Simulation summary

Crystal & Symmetry & System & Method & Remark & Result & lab value \\
\hline
ThGeSe & I4/mmm & -1.2% uniaxial strain along [100] & PET-OMat-S (machine-learned potential) & - & strain energy 1.528 meV/atom; axial stress under uniaxial loading (tensile positive) -1.667 GPa & - \\
ordered VS1.5Te0.5 & P3m1 & - & PBE+D3(BJ) & - & volume per atom 18 Å3/atom & - \\
α-Ti & P6_3/mmc & +0.8% biaxial strain in the (0001) plane & DFT (PBE) & - & volume per atom 17 Å3/atom & unstrained Ti (P63/mmc): volume 17.66 Å³/atom (diffraction) \\
3C-AlN & - & +2% uniaxial strain along [001], other dimensions held & DFT (PBEsol) & - & average high-frequency dielectric constant 4.683; long-wavelength index of refraction (isotropic average) 2.164; refractive index difference n_e − n_o -0.003 & unstrained AlN (P63mc): refractive index 2.15 (at 413.3 nm); unstrained AlN (zinc blende, F-43m): electronic permittivity 4.2 \\
TiZnH6 & Imma & - & DFT (PBEsol) & doubtful: it includes the strain energy of another functional's geometry & formation enthalpy 0.1 eV atom⁻¹ & - \\
In2Te3 & - & ultrathin sheet, on the lattice of Sb2Te3 & PBEsol+D3 & - & E_vac − E_CBM 4.2 eV & - \\
Sn2GePb & Pmm2 & - & SevenNet-0 (machine-learned potential) & without LO-TO splitting & top zone-centre optical mode 182 1/cm & - \\
BeGeCTe & I2_12_12_1 & +1.5% biaxial strain in the (010) plane & DFT (PBEsol) & - & a-axis lattice constant 4.981 Å; b-axis lattice constant 4.883 Å; c lattice constant 11.05 Å; ρ_calc 5.469 g/cm3; average nearest-neighbor distance ⟨d_NN⟩ 2.081 Å; shortest Te–neighbor distance in the first coordination shell 2.564 Å & - \\
Li4GeCO6 & C2 & at 12 GPa & DFT (PBEsol) & - & hole effective mass m_h* harmonically averaged over directions 1.612 m_e & - \\
Fe4ZrBaP4 & C2/m & +1.6% biaxial strain in the (100) plane, other dimensions held & DFT (PBE) & - & N(E) within ~0.2 eV of E_F 0.639 states/eV per atom; average of the two in-plane principal stresses (tension taken as positive) 5.633 GPa & - \\
Al2SeS & P-6m2 & -0.75% biaxial strain in the (0001) plane & r²SCAN+rVV10 & - & computed band gap 1.6 eV & - \\
Cu3Mn5 & I4/mmm & - & MACE-MPA-0 (machine-learned potential) & not the ground state & c44 93.03 GPa; Hill-averaged Poisson ratio 0.293; aggregate compressional wave velocity V_P 4.972 km s⁻¹; polycrystalline transverse sound velocity 2.691 km s⁻¹; Debye temperature from elastic constants 383.2 K & - \\
HfSiO4 & Cmmm & at 3 GPa & DFT (PBE) & - & conduction-band effective mass 0.53 m_e & - \\
ordered BiTe0.5Se0.5 & R-3m & - & DFT (PBE) & - & computed band gap 0.0 eV & - \\
CuAgCo & Imm2 & - & PET-OMat-S (machine-learned potential) & - & G_H 37.69 GPa; Hill Young's modulus E_H 102.7 GPa; Hill-averaged Poisson ratio 0.362; aggregate compressional wave velocity V_P 4.317 km s⁻¹; polycrystalline transverse sound velocity 2.008 km s⁻¹; Debye temperature from elastic constants 281.8 K & - \\
GeS & - & ultrathin sheet, on the lattice of GeSe & HSE06 hybrid DFT & - & computed smallest direct gap 2.142 eV & - \\
NbZr2Hf2N5 & I4/mmm & at 10 GPa & PET-OMAD-S (machine-learned potential) & - & volume per atom 11 Å3/atom & - \\
TiWO4 & Cmmm & - & DFT (PBEsol) & - & d_max from W to its first coordination shell 2.019 Å & - \\
BaPbTi2O6 & Amm2 & - & DFT (PBEsol) & - & volume per atom 13 Å3/atom & - \\
zinc-blende InP & F-43m & - & GFN1-xTB (tight binding) & - & volume per atom 27 Å3/atom & volume 25.41 Å³/atom (diffraction) \\
AlGaCu2O4 & P-3m1 & +3% biaxial strain in the (0001) plane & MACE-MPA-0 (machine-learned potential) & - & lowest zone-center optical phonon frequency (negative if imaginary) 54.35 1/cm & - \\
ordered AlP0.25As0.75 & R3m & - & DFT (PBEsol) & - & bulk modulus K 76 GPa & - \\
ferroelectric LiTaO3 & R3c & - & DFT (PBE) & without LO-TO splitting & top zone-centre optical mode 883 1/cm & - \\
ε-FeSi & P2_13 & - & r2SCAN meta-GGA & - & volume per atom 11 Å3/atom & - \\